Calculated properties

PET-OMat-S+D3(BJ) (machine-learned potential) gives In₄AlP₅ (space group R3m, #160) (uniaxial [0001] strain of -1%) a cell volume per atom of 24.3 Å3/atom. PET-MAD-S 1.6 (machine-learned potential) predicts that Ta₅NbC₆ (space group Pmmm, #47) has a cell volume per atom of 11.1 Å3/atom. PET-OMat-S (machine-learned potential) gives Ag₅Pb₂O₆ (space group P3̄1m, #162) (uniaxial [0001] strain of -1.2%) a cell volume per atom of 15.8 Å3/atom. When unstrained Ag5Pb2O6 (P-31m) is measured, the volume is 15.03 Å³/atom (diffraction). DFT (PBEsol) gives Cu₄ClI₃ (space group Cm, #8) a cell volume per atom of 24.3 Å3/atom. DFT (PBEsol) predicts that NaLiTa₂S₆ (space group R32, #155) has a cell volume per atom of 19.8 Å3/atom. MACE-MPA-0 (machine-learned potential) gives YLuAl2O6 (space group R3) a cell volume per atom of 11.4 Å3/atom. SevenNet-0 (machine-learned potential) gives Ta2O5 (space group Cmmm) (-0.75% uniaxial strain along [010]) a cell volume per atom of 14.1 Å3/atom. Experimentally, unstrained Ta2O5 (Pmmm) has a volume of 12.73 Å³/atom (diffraction). CHGNet 0.3.0 (machine-learned potential) predicts that NaLuTi₂O₆ (space group Amm2, #38) (P = 2.5 GPa) has a cell volume per atom of 11.7 Å3/atom. PET-OMat-S (machine-learned potential) predicts that Ga₃Al₃As₅Sb (space group P3m1, #156) has a cell volume per atom of 24.7 Å3/atom. DFT (PBEsol) gives In₄P₃As (space group R3m, #160) a cell volume per atom of 26.1 Å3/atom. DFT (PBE) gives double perovskite Ba₂CaOsO₆ a cell volume per atom of 15.0 Å3/atom. Measurements on it find a volume of 14.60 Å³/atom (diffraction). DFT (PBEsol) predicts that LuSbAs (space group C2, #5) (uniaxial [010] strain of -1.5%) has a cell volume per atom of 22.8 Å3/atom. DFT (PBEsol) predicts that FeCo₂NiB₂ (space group Fmm2, #42) has a cell volume per atom of 8.5 Å3/atom. MACE-MPA-0 (machine-learned potential) predicts that Ce₂ZrO₆ (space group Immm, #71) (under biaxial strain of +0.5% in the (100) plane) has a cell volume per atom of 12.9 Å3/atom. SevenNet-l3i5 (machine-learned potential) predicts that CoF2 (space group P42/mnm) has a cell volume per atom of 12.1 Å3/atom. Measurements on it find a volume of 11.68 Å³/atom (293 K, diffraction). r²SCAN+rVV10 predicts that PtSn₃S₇Se (space group P3m1, #156) has a cell volume per atom of 22.5 Å3/atom. DFT (PBEsol) predicts that ZrTiCu₂ (space group P4mm, #99) (under biaxial strain of -0.5% in the (001) plane) has a cell volume per atom of 15.4 Å3/atom. PET-OMat-S (machine-learned potential) predicts that Zr₁₀Ge₇ (space group P3̄1m, #162) has a cell volume per atom of 19.7 Å3/atom. DFT (PBEsol) gives CsGaRe₂O₆ (space group P4/mmm, #123) a cell volume per atom of 13.2 Å3/atom. DFT-LDA predicts that BaSrZr₂O₆ (space group P4/mmm, #123) has a cell volume per atom of 14.1 Å3/atom. r2SCAN meta-GGA predicts that MgZn₃O₄ (space group P3m1, #156) (under biaxial strain of +1% in the (0001) plane) has a cell volume per atom of 12.0 Å3/atom. GFN1-xTB (tight binding) gives IrCoNi₂Si₄ (space group Pm, #6) (under biaxial strain of -1.5% in the (001) plane) (remark: doubtful: it relaxed to a cell whose proportions differ from the given one's by over 8%) a cell volume per atom of 13.6 Å3/atom. DFT (PBEsol) gives Mn₃Fe₃Ni₂ (space group P4mm, #99) (remark: doubtful) a cell volume per atom of 10.4 Å3/atom. PET-OMat-S (machine-learned potential) gives Pt₂SiGe (space group Pmc2₁, #26) (under biaxial strain of +1% in the (001) plane) a cell volume per atom of 16.2 Å3/atom. r2SCAN meta-GGA gives Zr₃VO₈ (space group Pm3̄m, #221) a cell volume per atom of 10.5 Å3/atom. GFN1-xTB (tight binding) gives Ge₅Si₃ (space group P3m1, #156) (uniaxial [112̄0] strain of -1%) a cell volume per atom of 23.3 Å3/atom. r2SCAN meta-GGA gives 4H-SiC (P = 4 GPa) a cell volume per atom of 10.1 Å3/atom. In the lab, SiC (27-layer polytype, R3m) at ambient pressure shows a volume of 10.34 Å³/atom (diffraction). rev-vdW-DF2 gives V2WMoS8 (space group P-6m2) (+1.5% biaxial strain in the (0001) plane) a cell volume per atom of 17.9 Å3/atom. vdW-DF-cx predicts that wurtzite SiGe (space group P6₃mc, #186) (under biaxial strain of +1.2% in the (0001) plane) has a cell volume per atom of 22.2 Å3/atom. DFT (PBE) predicts that BaTeO4 (space group F-43m) has a cell volume per atom of 22.4 Å3/atom. Measurements on BaTeO4 (P21/c) find a volume of 16.71 Å³/atom (295 K, diffraction). MACE-MPA-0 (machine-learned potential) gives CoMn (space group P6̄m2, #187) a cell volume per atom of 10.5 Å3/atom. DFT (PBEsol) gives Hf₂MoRu₃Si₃ (space group Amm2, #38) a cell volume per atom of 14.8 Å3/atom.